First-principles data

| compound | symmetry | case | method | remark | result | observed |
|---|---|---|---|---|---|---|
| K2PtBr6 | Fm-3m | at 2 GPa | MACE-MPA-0 (machine-learned potential) | without LO-TO splitting | highest Γ-point phonon frequency 228 cm⁻¹ | K2PtBr6 (cubic, Fm-3m) at ambient pressure: highest zone-centre phonon = 251 cm⁻¹ (powder, infrared and INS) |
| simple cubic antimony | - | - | WC | - | mean Fermi speed 15.82 10⁵ m/s | - |
| Al₄P₃As | I4̄2m | (001) in-plane biaxial strain of -1% | DFT (LDA) | - | conduction-band effective mass 0.31 m_e | - |
| AlInSb₂ | R3m | +2.25% shear deformation between [112̄0] and [0001] | DFT-PBE | - | min. optical phonon freq. at Γ (imag. as negative) 39.82 cm⁻¹ | - |
| Hf₂SrPbO₆ | P4/mmm | pressurized to 12 GPa | DFT-HSE06 | - | theoretical smallest direct gap 4.804 eV | - |
| SnTiS₄ | I4̄m2 | - | rSCAN | - | theoretical smallest direct gap 0.688 eV | - |
| NbMoN2 | P-6m2 | - | DFT-r2SCAN | - | cell volume per atom 10 Å³ per atom | - |
| InScN2 | C2/m | - | DFT-PBEsol | - | formation energy -0.9 eV atom⁻¹ | - |